crystal, space group, case, method, remark, result, experimental value
orthorhombic MgHg2S3, Imm2, -, PET-OMat-S (machine-learned potential), -, formation energy -0.55 eV per atom, -
monoclinic La2ScSbTe6, Cm, -, rVV10, -, volume 36.5 Å³ per atom, -
orthorhombic TaB, Cmcm, -, rev-vdW-DF2, -, volume 11.2 Å³ per atom, volume = 11.21 Å³/atom (diffraction)
tetragonal Nb5Mo3, P4/mmm, +2% (100) biaxial strain, SevenNet-l3i5 (machine-learned potential), -, "energy relative to the unstrained cell 8.767 meV/atom; mean in-plane stress, positive in tension 3.931 GPa", -
orthorhombic Ca2MnO3, Immm, lattice parameters set to Ca2CuO3 values, r²SCAN+rVV10, -, computed band gap 0.00 eV, -
cubic K2OsZnC6N6, Fm-3m, -, DFT-r2SCAN, -, computed band gap 4.02 eV, -
cubic Hf3ZrC4, Pm-3m, -, DFT-r2SCAN, -, formation energy -1.12 eV per atom, -
tetragonal MgAt2, P4_2/nmc, -, rVV10, -, elastic constant C33 19.55 GPa; elastic constant C44 7.35 GPa; Poisson's ratio (Hill average) 0.338, -
rhombohedral PrYO2, R-3m, -, DFT-r2SCAN, doubtful: the cell isn't fully relaxed, density of states within about 0.2 eV of the Fermi level 0.603 states/eV per atom; mean Fermi velocity 1.347 10⁵ m/s; spin polarisation near the Fermi level 71.12 %; largest spin moment on one atom 1.870 μB, -
tetragonal BCl, P4_2/nmc, at a pressure of 1.5 GPa, HSE06+D3, -, lowest optical phonon at the zone centre (negative if imaginary) 41.22 cm⁻¹, -
tetragonal Sc4HfTiCo6, I4/mmm, -, vdW-DF2, -, density of states within about 0.4 eV of the Fermi level 0.628 states/eV per atom; spin polarisation near the Fermi level 21.43 %; largest spin moment on one atom 0.685 μB, -
tetragonal YScIn2N4, P4/mmm, -, DFT-PBEsol, -, volume 12.8 Å³ per atom, -
Zr4S7Te, R3m, -, vdW-DF3-opt1, -, volume 23.7 Å³ per atom, -
beta′-MoO3, P21/c, +1% biaxial strain in the (001) plane, DFT-r2SCAN, -, lowest optical phonon at the zone centre (negative if imaginary) 35.80 cm⁻¹; mean electronic relative permittivity 5.378; long-wavelength refractive index (mean over directions) 2.319, "unstrained MoO3 (Pnma): electronic permittivity = 5.7, refractive index = 2.3"
monoclinic Ca2AuGa3, Cm, -, PET-OMat-S (machine-learned potential), -, volume 21.8 Å³ per atom, -
orthorhombic Y2Zr2PbSb, Imma, -, DFT-PBEsol, doubtful, energy of mixing from YZrPb and YZrSb in the P4/nmm structure -1.007 meV/atom, -
Cu2Zn3, P-3m1, on the lattice of Cu2Al3, HSE03, -, computed band gap 0.00 eV, -
InB4P3As2, R3m, at 1.5 GPa, DFT-HSE06, -, computed band gap 0.00 eV, -
ε-FeSi, P213, -, DFT-HSE06, -, computed smallest direct gap 1.513 eV, "smallest direct gap = 0.07 eV (cubic FeSi (B20), single crystal, 7 K, spectroscopic ellipsometry)"
BaTiO3, R-3, -, B1WC, -, volume 13.9 Å³ per atom, BaTiO3 (R3m): volume = 12.83 Å³/atom (diffraction)
Ca10CuAg, I4/mmm, +1.2% biaxial strain in the (110) plane, DFT-r2SCAN, -, strain normal to the (110) plane -0.592 %, -
orthorhombic Ti6Nb3NiPd2, Cmmm, +2.25% [100]/[001] shear strain, optB86b-vdW, -, density of states within about 0.4 eV of the Fermi level 1.068 states/eV per atom, -
tetragonal HfSn3O8, P-4m2, uniaxially strained by -1% along [001], DFT-r2SCAN, -, volume 13.7 Å³ per atom, -
monoclinic Sn3GeSe4, Cm, at a pressure of 1 GPa, DFT-HSE06, -, computed smallest direct gap 1.224 eV, -